Computed values

compound  symmetry  functional  remark  result  measured
C9H18Cu2N7  P-1  DFT-HSE06  -  calculated min. direct gap 3.60 eV  -
LiAc4AgO8  Cmmm  DFT-HSE06  -  calculated min. direct gap 2.10 eV; bandgap calculated with spin–orbit coupling (SOC) 1.75 eV; calculated smallest same-k valence-to-conduction gap with SOC 2.00 eV  -
Tm2SmNa3Se6  C2/m  DFT-HSE06  4f levels left out  calculated min. direct gap 3.14 eV  -
C12H8P8  P-1  DFT-HSE06  -  calculated min. direct gap 2.85 eV; bandgap calculated with spin–orbit coupling (SOC) 2.83 eV  -
BaTiOF4  Pbcm  DFT-HSE06  -  calculated min. direct gap 5.19 eV; bandgap calculated with spin–orbit coupling (SOC) 5.19 eV  -
ScY2SbO7  Imma  DFT-HSE06  -  calculated min. direct gap 4.92 eV; bandgap calculated with spin–orbit coupling (SOC) 4.74 eV; calculated smallest same-k valence-to-conduction gap with SOC 4.93 eV  -
UCs5Se5  C2/m  DFT-HSE06  -  calculated min. direct gap 1.81 eV  -
NiCuTeO6  P42nm  DFT-HSE06  -  calculated min. direct gap 1.50 eV; bandgap calculated with spin–orbit coupling (SOC) 1.48 eV  -
Pu5Cr2S12  C2/m  DFT-HSE06  -  calculated min. direct gap 0.74 eV  -
NiLi2Na2F6  P-31m  DFT-HSE06  -  calculated min. direct gap 6.60 eV  -
PtRb2Cl4F2  I4/mmm  DFT-HSE06  -  calculated min. direct gap 3.22 eV; bandgap calculated with spin–orbit coupling (SOC) 3.14 eV; calculated smallest same-k valence-to-conduction gap with SOC 3.14 eV  -
LaGaOS2  Pca21  DFT-r2SCAN  -  calculated min. direct gap 2.88 eV  LaGaOS2 (Pbcm): band gap 3.0 eV (diffuse reflectance)